Crystal; Symmetry; Case; experiment; Theory; Remark; Result
RbNbO3 (rubidium niobate); C2/m; -; RbNbO3 (P-1): volume 17.27 Å³/atom (diffraction); DFT-r2SCAN; -; atomic volume 17 A^3/atom
Li3ClF6; C2/m; -; -; DFT-HSE06; -; "calculated smallest direct band-gap energy Eg,dir 4.56 eV; calculated density 2.64 g/cc; formation energy with respect to competing phases 90 meV/atom"
BaAuPb3; I4mm; -; -; DFT-r2SCAN; -; total magnetic moment per atom 0.0 μ_B/atom
TlCuPdSe5; P2_1/m; -; -; DFT-r2SCAN; -; total magnetic moment per atom 0.0 μ_B/atom
RbLiS; P4/nmm; -; volume 23.67 Å³/atom (diffraction); DFT-r2SCAN; -; atomic volume 24 A^3/atom
WCoB; Pnma; -; -; DFT-r2SCAN; -; E_form -0.4 eV atom⁻¹
SiTe2 (silicon ditelluride); I-42d; -; -; r2SCAN+rVV10; -; electron band mass 0.50 m_0
anti-Ruddlesden-Popper Sr4Sb2O; -; -; -; r2SCAN, averaged at 300 K; -; avg. mh* 0.50 m_0
LiTcSn4; I4/mcm; -; -; r2SCAN+rVV10, for the best-conducting or the mean polarisation; -; lowest plasmon energy (best-conducting or mean polarization) 15.50 eV
Ta3Ni5P4; Pm; -; -; DFT-r2SCAN; -; total magnetic moment per atom 0.0 μ_B/atom
BaBi2Sb; P4/mmm; -; -; DFT-r2SCAN; -; atomic volume 33 A^3/atom
NiTe (nickel(II) telluride); R-3m; -; -; DFT-r2SCAN; -; "unscreened plasma frequency ωp from the r²SCAN functional 4.72 eV; electrical resistivity of a square nanowire 8 nm wide at room temperature (r2SCAN) 28.8 μΩ cm; r2SCAN electron-phonon resistivity at 77 K in the Ziman approximation 4.69 μΩ cm; phonon-limited (1/ρ)(dρ/dT) at room temperature from r2SCAN 0.35 % per K; electron transport lifetime τtr at room temperature (Drude model, r2SCAN) 9.3 fs; ρ_max/ρ_min over crystal directions 2.53"
Rb2Au3Tl; Pmma; -; -; DFT-r2SCAN; -; "planar-surface αs 48 %; negative of the ratio of the real to the imaginary part of the permittivity at 633 nm 0.14; reflectivity R(λ = 633 nm) 56 %; luminous transmittance in daylight (10 nm film) 28 %; absolute reflectance anisotropy between polarizations at 633 nm 14 points; principal plasma energy ratio ħω_p,mid/ħω_p,max 0.67"
InAl4P5; I-4; -; -; r2SCAN+rVV10; -; total magnetic moment per atom 0.0 μ_B/atom
Zr3Sb; Pm-3n; -; -; linear response in PBEsol; -; electron-phonon coupling parameter λel-ph 1.17
NiPtZn2; P4/mmm; -; -; DFT-r2SCAN; -; "calculated density 12.30 g/cc; E_coh per atom 3.76 eV atom⁻¹; D(EF) 0.294 per eV per atom"
Mn2ThSe4; I422; -; -; DFT-r2SCAN; -; "electron density-of-states effective mass 1.17 m_0; lightest principal electron mass 1.18 m_0; electron effective mass in the heaviest direction 1.29 m_0; CB to CB+1 separation ΔE at the CBM k-point 0.72 eV; hole density-of-states effective mass 0.72 m_0; mh* along the lightest direction 0.55 m_0"
Rb2PbGeBr6; Pc; -; -; at 0 K, r2SCAN; -; "largest linear electro-optic coefficient at constant strain 80.22 pm/V; maximum clamped electro-optic figure of merit n³r 665.7 pm/V; clamped n³r/ε in the optimal direction (ε parallel to the applied field) 30.10 pm/V"
Rb2TlSbI6; P-1; -; -; r2SCAN+rVV10; -; calculated bandgap energy 1.4 eV
CuAlI4; I-4; temperature: 300, bands: hse06, carriers: holes, doping: 19; -; perturbation theory (r2SCAN); -; electronic dielectric constant supplied to AMSET 4.3
Ti2Ge2SbTe; P4mm; -; -; DFT-PBEsol; -; resistivity ρ at 300 K 30 μΩ cm
CaThAs2; R-3m; -; -; DFT-HSE06; without LO-TO splitting; highest-frequency Γ mode without LO–TO splitting 208 cm⁻¹
SrH2; Fm-3m; -; SrH2 (Pnma): volume 14.93 Å³/atom (293 K, diffraction); DFT-HSE06; -; atomic volume 17 A^3/atom
Ag2HgI4 (silver tetraiodomercurate(II)); I-4; -; -; an optimally tuned hybrid (PBE-based, with a spin-orbit correction); -; calculated smallest vertical gap minus fundamental gap at the optimally tuned hybrid level 0.00 eV